First-principles data

barium magnesium tantalum oxide (Ba3MgTa2O9) (P-3m1), at 6 GPa by HISS -> volume 13 Å³ per atom; vs experimental value: Ba3MgTa2O9 (P-3m1) at ambient pressure: volume 13.65 Å³/atom (diffraction)
Rb2AgRhF6 (Fm-3m) by PBEsol -> formation energy -2.0 eV per atom
intermetallic MnAu8Cu2 (C2/m) by PBEsol -> formation energy 0.0 eV per atom
Li2RbBrCl2 (Immm), +0.8% uniaxial strain along [010] by r²SCAN -> volume 25 Å³ per atom
cerium scandium silicide (CeScSi) (I4/mmm) by PBEsol -> magnetic moment 0.3 μB per atom
barium lanthanum tantalum oxide (Ba2LaTaO6) (C2/m), +1% uniaxial strain along [100] by MN12-SX -> calculated smallest direct gap 5.250 eV
hafnium niobium nitride (Hf3NbN4) (Fmmm) by PBEsol -> density of states within about 0.4 eV of the Fermi level 0.312 states/eV per atom, energy relative to the Pmmm order -5.486 meV/atom
PbSrGe2O6 (Fm-3m), -0.75% uniaxial strain along [111] by SevenNet-0 (machine-learned potential) -> volume 12 Å³ per atom
PbTiGe2O7 (C2), on the lattice of CaTiGe2O7 by PBEsol (remark: doubtful) -> electron effective mass 2.98 electron masses
yttrium indium copper telluride (YInCu2Te4) (P2/m) by TASK -> calculated smallest direct gap 0.452 eV
chromium arsenide (CrAs2) (P63/mmc) by B3LYP -> volume 18 Å³ per atom
indium tantalum oxide (InTaO4) (Cmcm) by PBEsol -> volume 15 Å³ per atom; vs experimental value: InTaO4 (P2/c): volume 11.98 Å³/atom (diffraction)
titanium ruthenium silicide (TiRuSi) (P-62m) by PET-MAD-S 1.6 (machine-learned potential) -> formation energy -0.9 eV per atom
intermetallic VCu3 (P63/mmc) by OFR2 -> magnetic moment 0.0 μB per atom
ZrTi3Se6Te2 (P3m1) by HSE06 -> density of states within about 0.4 eV of the Fermi level 0.218 states/eV per atom
ScI3 (P63/m) by HSE06 (remark: doubtful: it relaxed to a cell whose proportions differ from the given one's by over 8%) -> calculated band gap 2.8 eV
In7P5As2 (I-4m2), +1.5% biaxial strain in the (100) plane by HSE06 -> calculated band gap 0.8 eV
intermetallic TaAl3 (Fm-3m) by RPA@r2SCAN -> formation energy 0.2 eV per atom; vs experimental value: TaAl3 (I4/mmm): formation enthalpy -26.1 kcal/mol (298 K)
D1a Ni4W by HSE12s -> density of states within about 0.2 eV of the Fermi level 0.528 states/eV per atom
Ag2Cu7 (P-31m), on the lattice of Ni2Cu7 by SevenNet-l3i5 (machine-learned potential) -> elastic constant C44 43.24 GPa, Poisson's ratio (Hill average) 0.416, longitudinal speed of sound in a polycrystal 6.080 km/s, transverse speed of sound in a polycrystal 2.311 km/s, elastic Debye temperature 346.1 K
cinnabar-type HgSe (P3221), +3.6% shear strain between [11-20] and [1-100] by optB88-vdW -> hole mass (harmonic mean over directions) 0.896 m_e; vs experimental value: unstrained HgSe (zinc blende, F-43m): hole mass 0.78 m_e
AlIn6As2Sb5 (Cm) by SevenNet-0 (machine-learned potential) -> volume 33 Å³ per atom
HfCu2SSe2 (C2/m), -2.4% uniaxial strain along [010] by HSE06 -> volume 20 Å³ per atom
gold germanide (Au3Ge) (Pm-3m) by rMS-RPBEl -> density of states within about 0.2 eV of the Fermi level 0.292 states/eV per atom, mean Fermi velocity 8.989 10⁵ m/s, energy relative to the Pmmn structure 51.72 meV/atom